Computed values

Calculations on Pb3Zr2TiO9 [#8] (uniaxial strain ∥ [001]: +0.75%) with PBE yield a longest Zr–X distance (X = first-shell neighbor) of 2.267 Å and a mean ε_trans of -0.229 %.
With PBE, we obtain for TlNa2AgO2 [I4mm] a formation energy from the elements of -0.9 eV/atom.
Calculations on BaSrHf2O6 [#225] with PBE yield a volume of 14 Å3/atom.
With PBEsol, we obtain for TaZn2 [#227] a volume of 14 Å3/atom.
With PBE, we obtain for Zn2CuGeO4 [R3m] a formation energy from the elements of -1.0 eV/atom.
With MACE-MPA-0 (machine-learned potential), we obtain for WMoN2 [P-3m1] a wavenumber of the lowest-lying optical phonon at the Brillouin zone centre (negative if imaginary) of 130.5 cm⁻¹.
With GFN1-xTB (tight binding), we obtain for PbGeSi14 [#115] an incompressibility of 75 GPa.
Calculations on CSi3 [#156] (sheared by +3.6% between the [0001] and [1-100] axes) with PBEsol yield a theoretical band-gap energy of 0.0 eV.
With MACE-MPA-0 (machine-learned potential), we obtain for rock-salt ScN [#225] an incompressibility of 192 GPa. When it is measured, the bulk modulus is 221 GPa (powder, synchrotron XRD in a diamond anvil cell to 53.9 GPa).
With SevenNet-l3i5 (machine-learned potential), we obtain for InGa2SbN4 [#111] an incompressibility of 145 GPa.
With HSE06@PBE, we obtain for Ga3AlO6 [R3] (+2.4% uniaxial strain along [1-100]) a theoretical direct gap Eg,dir of 5.030 eV. In the lab, Al0.5Ga1.5O3 (alloy, monoclinic beta, C2/m) shows a band gap of 5.15 eV (film, XPS energy loss onset).
Calculations on MoSiC2 [P3m1] with r²SCAN (remark: doubtful) yield a density of states within about 0.2 eV of the Fermi energy of 0.246 states/eV per atom.
With PBEsol, we obtain for B2 RhZr a theoretical band-gap energy of 0.0 eV. As measured, RhZr (phase not stated) has a band gap of 0 eV (a metal, no gap).
Calculations on GeSi2N4 [Pm] (-1.2% biaxial strain in the (100) plane) with PBE yield an a of 7.834 Å, a length of lattice vector b of 2.950 Å, a cell length c of 7.719 Å, a density of 3.945 g/cm3, a mean nearest-neighbour (NN) spacing of 1.756 Å and a shortest N nearest-neighbour distance of 1.719 Å.
Calculations on B4N3P [#8] (sheared by +2.4% between the [010] and [100] axes) with r²SCAN yield a theoretical band-gap energy of 1.7 eV.
Calculations on cubic perovskite BaTiO3 ((001)-plane biaxial strain: +1.5%) with r²SCAN yield a theoretical direct gap Eg,dir of 2.188 eV. Measurements on unstrained BaTiO3 (Pm-3m) find a band gap of 3.41 eV (thermal gap from high-temperature equilibrium conductivity (above 600 C), conductivity minimum vs PO2).
Calculations on SiO2 [#15] ((001)-plane biaxial strain: -0.75%) with PBEsol yield an electron effective mass m* of 0.90 m_0. As measured, SiO2 (amorphous) has an electron mass of 0.5 m_e (film, tunnelling effective mass, thermally grown thin oxide, Fowler-Nordheim tunnelling).
With PBE+D3(BJ), we obtain for Al4TeSeS2 [#156] a volume of 24 Å3/atom.
Calculations on GeGaSbS4 [R3m] with rev-vdW-DF2 yield a theoretical band-gap energy of 0.0 eV.
Calculations on EuSiN2 [P3m1] with PBEsol yield a formation energy from the elements of -0.8 eV/atom.
Calculations on AuAg2Sb3 [Fmm2] with LAK (remark: doubtful: it includes the strain energy of another functional's geometry) yield a formation energy from the elements of 0.3 eV/atom.
Calculations on In2GaAl2P5 [R3m] (+3.6% uniaxial strain along [1-100], other dimensions held) with GFN1-xTB (tight binding) yield a strain energy of 10.39 meV per atom and a stress along the uniaxial loading direction (positive for tension) of 3.862 GPa.
With optB86b-vdW, we obtain for a nanosheet of SnGeBi4Te8 (in-plane uniaxial ε = +1%, ⊥ shortest lattice translation) (remark: doubtful) a CBM depth below vacuum of 5.1 eV.
With MACE-MPA-0 (machine-learned potential), we obtain for CoF2 [P42/mnm] (remark: not the ground state) a volume of 12 Å3/atom. In the lab, it shows a volume of 11.68 Å³/atom (diffraction).
Calculations on BaCaRu2O6 [#121] (at the lattice parameters of SrCaRu2O6) with PBE yield a net spin moment of 0.4 μ_B/atom.
With PBE0, we obtain for TiSiO4 [#3] (uniaxial strain ∥ [010]: +1.5%) a theoretical band-gap energy of 6.5 eV.
With GLLB-SC, we obtain for AlScTa2O8 [#3] (uniaxial strain ∥ [001]: +3%) a harmonic mean of the directional hole effective masses of 2.547 m_0.
With r²SCAN, we obtain for Ga6AlP3As4 [#160] a harmonic mean of the directional hole effective masses of 0.208 m_0.
Calculations on HfMoC [P3m1] with WC yield a density of states within about 0.2 eV of the Fermi energy of 0.657 states/eV per atom and an average vF of 2.122 10⁵ m/s.
With PBE, we obtain for Ti2PtNiGe2 [P-4m2] a volume of 17 Å3/atom.
With PET-OMat-S (machine-learned potential), we obtain for Pt4Ni4Ge3Si5 [#6] a formation energy from the elements of -0.5 eV/atom.
Calculations on perovskite CsCaCl3 with HSEsol yield a theoretical direct gap Eg,dir of 6.707 eV.